Computed values

Task: estimate the TM result for KHCl$_2$ (I4/mcm).
Answer: effective mass of electrons 0.42 m0

Task: estimate the MACE-MPA-0 (machine-learned potential) result for Ba$_4$YSbS$_8$ (Cmmm).
Answer: V/N 30.0 A^3/atom

Q: What does DFT-PBEsol give for AgAlS$_2$ (P3m1)?
A: The V/N is 17.9 A^3/atom.
In the lab, AgAlS2 (P3m1) shows a volume of 18.14 Å³/atom (diffraction).

Task: estimate the DFT (r2SCAN) result for MoAu$_2$ (P6/mmm).
Answer: mass density 16.13 g/cc, mean nearest-neighbor separation 2.687 angstrom, unit cell dimension a 4.656 angstrom, unit cell dimension c 2.687 angstrom and mean Au-site bond distance (CN = 11) 2.861 angstrom

Q: What does hybrid DFT (HSE06) give for BaAl$_2$Fe$_2$O$_7$ (P6$_3$/m) (at 4.5 GPa)?
A: The B$_0$ is 172 GPa.

Q: What does PBEsol+DMFT give for Hf$_4$ZrCo$_5$ (P4/mmm)?
A: The maximum long-time d-shell magnetic moment in the paramagnetic phase is 0.581 μB, the max. instantaneous d moment is 1.530 μB and the quasiparticle mass enhancement is 1.792.

Task: estimate the DFT (r2SCAN) result for Ag$_2$HgSiSeTe$_3$ (P1).
Answer: mass density 6.148 g/cc, mean nearest-neighbor separation 2.541 angstrom, unit cell dimension a 7.098 angstrom, unit-cell parameter b 7.312 angstrom and unit cell dimension c 9.586 angstrom

Task: estimate the DFT (r2SCAN) result for Hf$_3$Si$_5$C$_8$ (P3m1).
Answer: mass density 6.479 g/cc, mean nearest-neighbor separation 1.938 angstrom, unit cell dimension a 3.244 angstrom, unit cell dimension c 21.71 angstrom and mean Hf-site bond distance (CN = 4) 2.113 angstrom

Task: estimate the PBEsol+DMFT result for LiNi5 (P-62m).
Answer: maximum long-time d-shell magnetic moment in the paramagnetic phase 0.340 μB, max. instantaneous d moment 1.022 μB and quasiparticle mass enhancement 2.312

Q: What does evGW@r²SCAN give for SnWO5 (C2) (+2% uniaxial strain along [010])?
A: The calculated bandgap is 4.66 eV.

Task: estimate the DFT (r2SCAN) result for TiPt$_2$Al (P4/mmm) ((001)-plane biaxial strain: -3%, cell clamped out of plane).
Answer: electronic density of states near the Fermi level (within about 0.2 eV) 0.507 states/eV per atom, ⟨v$_F$⟩ 4.452 10⁵ m/s, strain energy 38.62 meV per atom and average in-plane normal stress (+ tensile, − compressive) -15.25 GPa

Task: estimate the Stillinger-Weber (force field) result for Hg3Zn2Te5 (R3m).
Answer: lowest optical phonon frequency at Γ (imaginary shown as negative) 22.94 cm⁻¹

Q: What does hybrid DFT (HSE06) give for Si$_{13}$C (Imm2)?
A: The calculated minimum direct energy gap is 0.457 eV.

Q: What does PET-MAD-S 1.6 (machine-learned potential) give for Au2HgSiSe3Te (Cm) (remark: doubtful: it relaxed to a cell whose proportions differ from the given one's by over 8%)?
A: The enthalpy of formation is -0.16 eV/atom.

Q: What does DFT-PBEsol give for BaOsGeO$_6$ (P312)?
A: The enthalpy of formation is -1.79 eV/atom.

Task: estimate the hybrid DFT (HSE06) result for CdZn$_3$Se$_3$Te (Imm2).
Answer: ΔE relative to the R3m configuration 2.377 meV per atom

Q: What does hybrid DFT (HSE06) give for Nb2MoO8 (Cmm2) (+3% biaxial strain in the (001) plane)?
A: The V/N is 14.5 A^3/atom.

Task: estimate the r²SCAN+D3(BJ) result for CH3N3O2Se (P-1) (at 4 GPa).
Answer: distance from oxygen to the furthest atom in its first coordination sphere 1.610 angstrom and relative volume change -14.27 %

Task: estimate the r²SCAN+D3(BJ) result for La$_2$SbBr$_2$ (P-3m1).
Answer: enthalpy of formation -2.00 eV/atom

Task: estimate the hybrid DFT (HSE06) result for Au$_3$PSSe$_3$ (Cm) (remark: doubtful: it relaxed to a cell whose proportions differ from the given one's by over 8%).
Answer: V/N 24.4 A^3/atom

Q: What does DFT (r2SCAN) give for H$_3$Se$_2$ (P1) (at 3 GPa)?
A: The calculated minimum direct energy gap is 2.834 eV.

Task: estimate the DFT-PBEsol result for Ni2BiCuIn8 (P422).
Answer: V/N 21.0 A^3/atom

Q: What does MACE-MPA-0 (machine-learned potential) give for Cd$_2$Be$_3$S$_5$ (I-4m2)?
A: The elastic stiffness c44 is 36.09 GPa, the Hill-averaged Poisson ratio is 0.298, the polycrystalline longitudinal sound velocity is 5.478 km s⁻¹, the v$_t$ (polycrystal) is 2.936 km s⁻¹ and the elastic Debye temperature θ$_D$ is 369.9 K.

Task: estimate the DFT-PBEsol result for MoPt$_2$Se$_4$STe (Cm).
Answer: electronic density of states near the Fermi level (within about 0.2 eV) 0.431 states/eV per atom

Q: What does DFT (r2SCAN) give for beta-Nb2C (P-31m) (+1.12% shear strain between [11-20] and [1-100])?
A: The electronic density of states near the Fermi level (within about 0.2 eV) is 0.401 states/eV per atom, the strain energy is 0.679 meV per atom and the σ$_{shear}$ is 1.359 GPa.

Task: estimate the HISS result for Ba$_2$PdNiSb$_2$ (P-6m2) (biaxial ε$_∥$ = +1.2%, (0001) plane) (remark: doubtful).
Answer: V/N 29.6 A^3/atom

Task: estimate the DFT (r2SCAN) result for PtCu$_3$Al (Imm2) (applied [001]–[100] shear of +3.38%).
Answer: mean nearest-neighbor separation 2.513 angstrom, minimum distance from Al to its nearest neighbors 2.552 angstrom and distance from aluminum to the furthest atom in its first coordination sphere 2.875 angstrom

Task: estimate the r²SCAN+rVV10 result for ZrTaNi4Te6 (Pm).
Answer: V/N 23.4 A^3/atom

Task: estimate the PBEsol+D3 result for Hg$_2$Zn$_3$Se$_5$ (R3m) (remark: doubtful: it includes the strain energy of another functional's geometry).
Answer: enthalpy of formation -0.39 eV/atom

Task: estimate the DFT (LDA) result for TiBi (Pm-3m).
Answer: electronic density of states near the Fermi level (within about 0.2 eV) 1.317 states/eV per atom and ⟨v$_F$⟩ 3.278 10⁵ m/s

Task: estimate the MACE-MPA-0 (machine-learned potential) result for K$_2$NbCl$_2$Br$_4$ (C2/m) (at 1.5 GPa).
Answer: V/N 29.5 A^3/atom

Task: estimate the DFT-PBEsol result for ScNiCr2O6 (R3) (-3.6% uniaxial strain along [11-20]).
Answer: V/N 9.7 A^3/atom